Calculated properties

gallium antimonide (space group #216) (on the lattice of GaBi) was studied in GGA-PBE, where its shear modulus (Hill average) equals 24.38 GPa, its Young's modulus (Hill average) equals 55.17 GPa, its elastic constant C11 equals 50.20 GPa, its elastic constant C12 equals 12.32 GPa, its elastic constant C44 equals 28.87 GPa and its Poisson's ratio (Hill average) equals 0.131. In experiments on unstrained GaSb (F-43m), the shear modulus is 34.2 GPa (isotropic average of measured elastic constants), the C11 is 88.4 GPa (at 298 K, from ultrasonic wave velocities), the C12 is 40.4 GPa (single crystal, 298 K, adiabatic) and the C44 is 43.2 GPa (300 K). In experiments on unstrained GaSb (cubic, F-43m), the Young's modulus is 76 GPa (298 K). In experiments on unstrained GaSb (sphalerite, F-43m), the Poisson's ratio is 0.3.
LiAgClBr (space group P4/mmm) was studied in MACE-MPA-0 (machine-learned potential), where its shear modulus (Hill average) equals 10.13 GPa, its Young's modulus (Hill average) equals 27.46 GPa, its elastic constant C11 equals 44.78 GPa, its elastic constant C12 equals 23.20 GPa, its elastic constant C13 equals 25.45 GPa and its elastic constant C33 equals 46.87 GPa.
Zn5Se2Te3 (space group #8) was studied in Stillinger-Weber (force field), where its shear modulus (Hill average) equals 29.78 GPa and its Young's modulus (Hill average) equals 78.53 GPa.
GeSi2C3 (space group #119) (on the lattice of PbSi2C3) was studied in GGA-PBEsol, where its shear modulus (Hill average) equals 140.8 GPa, its Young's modulus (Hill average) equals 294.3 GPa, its elastic constant C11 equals 318.0 GPa, its elastic constant C12 equals -20.72 GPa and its elastic constant C13 equals 28.72 GPa.
Within SevenNet-l3i5 (machine-learned potential), RuIrCo (space group #156) is found to have a shear modulus (Hill average) of 107.2 GPa, a Young's modulus (Hill average) of 282.7 GPa, an elastic constant C11 of 509.0 GPa, an elastic constant C12 of 260.0 GPa, an elastic constant C13 of 106.1 GPa and an elastic constant C33 of 419.0 GPa.
Within SevenNet-l3i5 (machine-learned potential), Ti2NbN3 (space group #71) is found to have a shear modulus (Hill average) of 120.4 GPa and a Young's modulus (Hill average) of 319.0 GPa.
Within MACE-MPA-0 (machine-learned potential), WCoCuAl (space group #25) (remark: doubtful: it relaxed to a cell whose proportions differ from the given one's by over 8%) is found to have a shear modulus (Hill average) of 75.39 GPa, a Young's modulus (Hill average) of 202.9 GPa, a Poisson's ratio (Hill average) of 0.345, a longitudinal speed of sound in a polycrystal of 5.486 km/s, a transverse speed of sound in a polycrystal of 2.666 km/s and an elastic Debye temperature of 378.9 K.
EuCaTi2O6 (space group #123) was studied in MACE-MPA-0 (machine-learned potential), where its shear modulus (Hill average) equals 102.4 GPa, its Young's modulus (Hill average) equals 258.2 GPa, its elastic constant C11 equals 329.1 GPa, its elastic constant C12 equals 106.6 GPa, its elastic constant C13 equals 106.1 GPa and its elastic constant C33 equals 325.3 GPa.
Within PBE+D3(BJ), SnPtS2Se2 (space group Pm) is found to have a shear modulus (Hill average) of 28.31 GPa, a Young's modulus (Hill average) of 70.22 GPa and a Poisson's ratio (Hill average) of 0.240.
Al2AsSb (space group #156) was studied in GGA-PBE, where its shear modulus (Hill average) equals 32.34 GPa, its Young's modulus (Hill average) equals 81.47 GPa, its elastic constant C11 equals 103.0 GPa, its elastic constant C12 equals 36.72 GPa and its elastic constant C13 equals 26.82 GPa.
Zn3SnTe4 (space group P4/mmm) was studied in PET-OMAD-S (machine-learned potential), where its shear modulus (Hill average) equals 20.12 GPa, its Young's modulus (Hill average) equals 53.88 GPa, its elastic constant C11 equals 84.74 GPa, its elastic constant C12 equals 49.08 GPa, its elastic constant C13 equals 31.02 GPa and its elastic constant C33 equals 111.7 GPa.
In3ScO6 (space group R32) was studied in SevenNet-0 (machine-learned potential), where its shear modulus (Hill average) equals 56.63 GPa, its Young's modulus (Hill average) equals 151.5 GPa, its highest zone-centre vibration of the computed cell equals 567.6 cm⁻¹, its energy relative to the R3 order equals -2.091 meV/atom, its Poisson's ratio (Hill average) equals 0.338 and its longitudinal speed of sound in a polycrystal equals 6.104 km/s.